Simulation summary

cupric chloride, two-dimensional crystal, +0.5% biaxial strain in its plane by DFT (PBE) -> valence band maximum below the vacuum level 6.62 eV
VCo2PdSi2 (P21/m) by DFT (PBEsol) -> volume 11.9 Å³ per atom
Sr2PbSnF8 (P4mm) by HSE06@PBE -> calculated minimum direct energy gap 4.400 eV
CeZr (R-3m), +1.5% biaxial strain in the (0001) plane by DFT (PBEsol) -> cell parameter a 3.255 Å, c-axis length 15.93 Å, density 7.883 g/cc, mean nearest-neighbour (NN) spacing 3.253 Å, shortest Ce–neighbor distance in the first coordination shell 3.253 Å, maximum distance from Ce to its first-shell neighbors 3.255 Å
MoCrAs4 (P2) by PET-OMat-S (machine-learned potential) -> formation energy -0.05 eV atom⁻¹
LiAlW2O8 (P2), -2.25% biaxial strain in the (100) plane, other dimensions held by PET-OMAD-S (machine-learned potential) -> energy difference ΔE with respect to the unstrained lattice 11.97 meV per atom, average in-plane normal stress (+ tensile, − compressive) -8.715 GPa
stannic oxide, two-dimensional crystal by DFT (PBEsol) -> mean nearest-neighbour (NN) spacing 2.101 Å, z_max − z_min of the atomic positions 2.014 Å, cell parameter a 3.193 Å, Sn-site bond length averaged over the 6 nearest neighbours 2.101 Å
Ag5CdPb2 (Pmm2), on the lattice of Ag5CdSn2 by r2SCAN meta-GGA -> mean density of states in a window of roughly ±0.2 eV centred on EF 0.255 states/eV per atom
BaAg5 (P6/mmm), on the lattice of BaSn5 by DFT (PBEsol) -> wavenumber of the lowest-lying optical phonon at the Brillouin zone centre (negative if imaginary) -55.61 cm^-1
Sr2HfZrO6 (I4/m) by DFT (PBE) -> electron effective mass m* 0.67 m₀
As2Sb2S3Te3 (Cm) by DFT (PBEsol) -> hole eff. mass (directional harmonic avg.) 0.593 m₀
rock-salt aluminium nitride, -1.6% biaxial strain in the (111) plane by MEAM (force field) -> volume 8.3 Å³ per atom [measured: unstrained AlN (P63mc): volume = 10.43 Å³/atom (diffraction)]
ScYN2 (P4/mmm), on the lattice of ScInN2 by WC+SOC -> calculated band-gap energy 0.00 eV
PtCo5Si3 (Amm2), on the lattice of PtPd5Si3 by DFT (PBEsol) -> mean density of states in a window of roughly ±0.2 eV centred on EF 1.261 states/eV per atom, spin polarization near EF -80.30 %, largest local spin magnetic moment μ_spin 1.329 Bohr magnetons
Al2InGa3N3As3 (P31m) by DFT (PBEsol) -> formation energy -0.33 eV atom⁻¹
Hg4SeTe3 (P3m1) by DFT (PBE) (remark: doubtful) -> c-axis length 15.20 Å